Computed values

Sn6H14O5 in C2 (at 3 GPa) was studied in rVV10, where its V/N equals 12.1 A^3/atom. Li$_{2}$PbSn in F$\bar{4}$3m was studied in DFT-PBEsol, where its V/N equals 23.6 A^3/atom. Within DFT (r2SCAN), TiSi2-type TiGe$_{2}$ (+0.5% biaxial strain in the (010) plane) is found to have a V/N of 16.0 A^3/atom. When unstrained TiGe2 (Fddd) is measured, the volume is 15.97 Å³/atom (diffraction). Within DFT-PBEsol, Ru$_{2}$PtNiAl$_{4}$ in P4mm is found to have a V/N of 13.1 A^3/atom. Within r2SCAN+rVV10, Ge$_{2}$S$_{3}$Te in P3m1 is found to have a V/N of 21.7 A^3/atom. SrIr$_{3}$Ga$_{2}$ in P6/mmm was studied in DFT (r2SCAN), where its V/N equals 17.8 A^3/atom. TaNbO$_{4}$ in R3m was studied in r2SCAN+D3(BJ), where its V/N equals 12.3 A^3/atom. In$_{4}$B$_{2}$N$_{4}$AsP in Cm was studied in r2SCAN+D3(BJ)-ATM, where its V/N equals 14.4 A^3/atom. Ca$_{2}$Fe$_{2}$Ge$_{2}$N in C2/m was studied in MACE-MPA-0 (machine-learned potential), where its V/N equals 16.6 A^3/atom. Ge$_{6}$Se$_{5}$Te in C2/m was studied in BLYP, where its V/N equals 27.6 A^3/atom. Zr$_{4}$TiC$_{4}$ in I4/m was studied in DFT (r2SCAN), where its V/N equals 14.0 A^3/atom. Mg$_{3}$Hg$_{3}$Se$_{5}$Te in C2/m was studied in DFT (r2SCAN), where its V/N equals 23.3 A^3/atom. MgHg$_{2}$ZnTe$_{4}$ in R3m (R3m order with 40% unlike pairs) was studied in PET-MAD-S 1.6+D3(BJ) (machine-learned potential), where its V/N equals 32.6 A^3/atom. NpCo$_{2}$Ge$_{2}$ in I4/mmm was studied in DFT-PBEsol (remark: doubtful), where its V/N equals 15.2 A^3/atom. Zn$_{3}$CdHgSeTe$_{4}$ in Pm (+3% uniaxial strain along [010]) was studied in SevenNet-l3i5 (machine-learned potential), where its V/N equals 31.4 A^3/atom. ZrSc$_{2}$Pt$_{3}$In$_{3}$ in Amm2 was studied in DFT (r2SCAN), where its V/N equals 19.4 A^3/atom. Within DFT (r2SCAN), BaSbAs in P2$_{1}$/m (-1% uniaxial strain along [001]) is found to have a V/N of 32.7 A^3/atom. GaYN$_{2}$ in P$\bar{3}$m1 was studied in rev-vdW-DF2, where its V/N equals 14.4 A^3/atom. Within hybrid DFT (HSE06), AuRhGeS$_{4}$ in Imma (-0.75% biaxial strain in the (100) plane) is found to have a V/N of 18.2 A^3/atom. Within DFT-PBEsol, KTlCdSnS4 in I222 is found to have a V/N of 24.7 A^3/atom. Within LAK, MgNbCo2 in Fm-3m is found to have a V/N of 14.5 A^3/atom. Cu$_{2}$PbSeS$_{2}$ in Cc was studied in DFT (LDA), where its V/N equals 21.4 A^3/atom. Within DFT (r2SCAN), CdBi$_{2}$O$_{6}$ in C2/m is found to have a V/N of 13.0 A^3/atom. Experiment gives CdBi2O6 (P321) a volume of 13.93 Å³/atom (diffraction). ZrTeSe$_{4}$ in C2/m (+1.5% biaxial strain in the (100) plane) was studied in HSE06+D3, where its V/N equals 27.7 A^3/atom. TiRhCoGe in R3m (+1.6% biaxial strain in the (0001) plane) was studied in DFT-PBEsol, where its V/N equals 13.4 A^3/atom. Within DFT-PBEsol, In$_{5}$GaAl$_{2}$N$_{2}$P$_{6}$ in Cm (+1% uniaxial strain along [001]) is found to have a V/N of 20.9 A^3/atom. Within DFT-PBEsol, Ag$_{3}$Au$_{3}$In$_{2}$ in C2 (+3% biaxial strain in the (001) plane) is found to have a V/N of 18.2 A^3/atom. Within DFT (r2SCAN), UNi$_{4}$Zn in F$\bar{4}$3m is found to have a V/N of 13.0 A^3/atom. Within DFT-PBEsol, GaNbO$_{4}$ in P1 is found to have a V/N of 12.6 A^3/atom. When GaNbO4 (C2) is measured, the volume is 12.59 Å³/atom (diffraction). Within DFT (r2SCAN), La2CrRu3P4 in P-4m2 is found to have a V/N of 17.1 A^3/atom. Within DFT-PBEsol, Sn$_{3}$Ge$_{3}$Se$_{5}$Te in P4mm (-1.6% biaxial strain in the (001) plane) is found to have a V/N of 24.1 A^3/atom. Ba$_{6}$Au$_{3}$Sb$_{2}$As in C2/m (Immm order) was studied in DFT-PBEsol, where its V/N equals 32.1 A^3/atom.